First-principles data

Crystal	Space group	System	Functional	Remark	Result	experiment
orthorhombic Ti2CaSrO6	#44	-	GGA-PBEsol	-	average volume per atom 11 Å^3/atom	-
hexagonal ordered Pt2Si0.5Ge0.5	#187	-	optB86b-vdW	doubtful: it includes the strain energy of another functional's geometry	formation energy from the elements -0.3 eV atom⁻¹	-
monoclinic Sn2CdZnO6	#8	-	GGA-PBE	-	cell parameter a 11.67 Å; unit-cell edge length b 3.276 Å; cell length c 7.834 Å; volumetric mass density 5.993 g cm⁻³; nearest-neighbor distance averaged over all atoms 2.053 Å; angle β between the conventional lattice vectors a and c 109.0 deg	-
hexagonal PtMn3	#194	-	GGA-PBE	-	electronic density of states at the Fermi level N(E_F) 0.481 states/eV per atom	-
ilmenite-type SnMnO3	#148	-	rigid-ion Morse (force field)	-	average volume per atom 12 Å^3/atom	volume 12.02 Å³/atom (diffraction)
Li2CdGeO4	C2/m	-	HSE06@PBE	-	calculated minimum direct energy gap 3.811 eV	-
hexagonal AlGaIn2Se6	#187	-	GGA-PBEsol	-	bulk modulus 65 GPa	-
monoclinic ordered MgSe0.4Te0.6	#12	[100]–[010] shear strain: +3.38%	PBE0	-	calculated minimum direct energy gap 2.249 eV	-